crystal & space group & system & method & remark & result & expt. \\
\hline
In$_{2}$Ga$_{3}$Al$_{3}$N$_{8}$ & P3m1 & - & hybrid DFT (HSE06) & - & CBM effective mass 0.23 m_e & - \\
ZrWGe2Si2 & C2/m & at 2.5 GPa & DFT (r2SCAN) & - & calculated band gap 0.00 eV & - \\
In5GaP4Sb2 & Pmm2 & - & MACE-MPA-0 (machine-learned potential) & - & ΔH$_{f}$ -0.18 eV/atom & - \\
TiNb$_{2}$Cu & P4mm & - & hybrid DFT (HSE06) & - & electronic DOS in a window of about ±0.2 eV centered on the Fermi energy 0.624 states/eV per atom; mean Fermi speed 4.946 10⁵ m/s & - \\
SrPdCoAl$_{5}$ & Imm2 & - & PET-OMat-S (machine-learned potential) & - & ΔH$_{f}$ -0.49 eV/atom & - \\
NaScS2 & R-3m & -3% uniaxial strain along [11-20] & GW (G0W0 from HSE06) & - & calculated band gap 3.34 eV & - \\
zinc silicate-II & - & -2% axial strain in the [001] direction & DFT (PBEsol) & - & average volume per atom 11.3 Å³/atom & unstrained Zn2SiO4 (R-3): volume 12.42 Å³/atom (diffraction) \\
Ni$_{3}$Cd$_{4}$ & R$\bar{3}$m & - & DFT (PBEsol) & - & average volume per atom 17.6 Å³/atom & - \\
BeAu2SiTe4 & I-42m & - & DFT (PBEsol) & - & average volume per atom 27.2 Å³/atom & - \\
Eu$_{2}$Au$_{4}$GaGe$_{3}$ & P$\bar{4}$m2 & - & MS-B86bl & doubtful: it includes the strain energy of another functional's geometry & ΔH$_{f}$ -0.65 eV/atom & - \\
CoPt & P$\bar{3}$m1 & +1% (0001) biaxial strain, out-of-plane dimension fixed & MS0 & - & net magnetization 1.13 Bohr magnetons per atom & unstrained CoPt (L1_0, P4/mmm): saturation moment per atom 0.95 μB (sample only partially ordered, neutron diffraction) \\
Mg$_{2}$MnCdSeTe$_{3}$ & Pm & - & hybrid DFT (HSE06) & not the ground state & CBM effective mass 0.17 m_e & - \\
PuAl$_{3}$ & Pm$\bar{3}$m & (001)-plane biaxial strain: +1.5% & DFT (PBEsol) & - & average volume per atom 19.0 Å³/atom & - \\
In$_{2}$B$_{2}$Al$_{3}$As$_{7}$ & R3m & (0001)-plane biaxial strain: -2% & DFT (PBEsol) & - & E$_{strained}$ − E$_{unstrained}$ 8.121 meV atom⁻¹; average in-plane stress (σ$_{xx}$ + σ$_{yy}$)/2 (tensile > 0) -3.057 GPa & - \\
MgWS4 & P2/c & - & r2SCAN+rVV10 & doubtful: it includes the strain energy of another functional's geometry & ΔH$_{f}$ -0.81 eV/atom & - \\
CoAu$_{5}$ & P4/mmm & (001)-plane biaxial strain: +0.75% & PBEsol+DMFT & - & largest long-lived d-shell local moment in the paramagnetic state 1.781 μ_B; largest equal-time local magnetic moment of any d shell 1.933 μ_B & - \\
PtTl$_{2}$F$_{6}$ & P$\bar{3}$m1 & +3% [1$\bar{1}$00] uniaxial strain, lateral dimensions fixed & DFT (r2SCAN) & - & nearest-neighbor distance averaged over all atoms 2.176 Å; minimum first-shell coordination distance d$_{min}$ of Tl 2.928 Å; largest Tl–ligand distance in the first coordination shell 3.090 Å & - \\
SrLaCuS$_{3}$ & Cmcm & +0.8% axial strain in the [010] direction & DFT (r2SCAN) & - & lattice parameter a 4.047 Å; cell length b 13.07 Å; cell parameter along the c axis 10.83 Å; density 4.478 g/cc; nearest-neighbor distance averaged over all atoms 2.554 Å; minimum first-shell coordination distance d$_{min}$ of La 2.868 Å & - \\
SrAgSb & P-6m2 & - & PET-MAD-S 1.6 (machine-learned potential) & - & lowest optical phonon frequency at Γ (imaginary shown as negative) 41.37 1/cm & - \\
Tl$_{2}$HgSnS$_{4}$ & C2 & - & rSCAN & doubtful: it includes the strain energy of another functional's geometry & ΔH$_{f}$ -0.43 eV/atom & - \\
NaBaCdBi & F$\bar{4}$3m & - & DFT (PBEsol) & - & ΔH$_{f}$ -0.48 eV/atom & - \\
SnSb$_{2}$O$_{6}$ & P$\bar{3}$1m & - & mBJ & - & m$_{h}$* (harmonic average over directions) 0.647 m_e & - \\
Sn$_{2}$GeS$_{6}$ & R$\bar{3}$ & external pressure of 4 GPa & rev-vdW-DF2 & - & CBM effective mass 0.30 m_e & - \\
Ba$_{2}$PtNiSb$_{2}$ & P$\bar{6}$m2 & - & DFT (PBEsol) & - & speed of sound (shear waves, polycrystal) 1.789 km/s; θ$_{D}$ from the mean sound velocity 196.4 K & - \\
zirconium germanate & I4$_{1}$/amd & - & DFT (PBEsol) & - & ΔH$_{f}$ -2.62 eV/atom & - \\
B20 chromium monogermanide & P2$_{1}$3 & -0.75% axial strain in the [111] direction & DFT (r2SCAN) & - & electronic DOS in a window of about ±0.2 eV centered on the Fermi energy 0.537 states/eV per atom; spin polarization near the Fermi level -38.83 %; maximum spin magnetic moment on a single atom 2.090 μ_B & - \\
C$_{20}$H$_{16}$Br$_{2}$ & P$\bar{1}$ & external pressure of 1.5 GPa & rev-vdW-DF2 & - & calculated minimum direct band gap 3.247 eV & - \\
BaAu$_{2}$AlSn & P4/nmm & external pressure of 1 GPa & DFT (r2SCAN) & - & electronic DOS in a window of about ±0.2 eV centered on the Fermi energy 0.508 states/eV per atom & - \\
UIrSi & Pnma & +1.5% (001) biaxial strain, out-of-plane dimension fixed & DFT (PBEsol) & - & nearest-neighbor distance averaged over all atoms 2.606 Å; minimum first-shell coordination distance d$_{min}$ of U 2.818 Å; largest U–ligand distance in the first coordination shell 3.430 Å & - \\
Mg5SSeTe3 & R3m & - & SCAN+rVV10 & doubtful: it includes the strain energy of another functional's geometry & ΔH$_{f}$ -1.16 eV/atom & - \\
MnTiVSe4 & Cm & spins up-up-down-down & WC & - & net magnetization 0.00 Bohr magnetons per atom & - \\
NaAg$_{2}$InCl$_{6}$ & R3 & - & MACE-MPA-0 (machine-learned potential) & - & lowest optical phonon frequency at Γ (imaginary shown as negative) 29.44 1/cm & - \\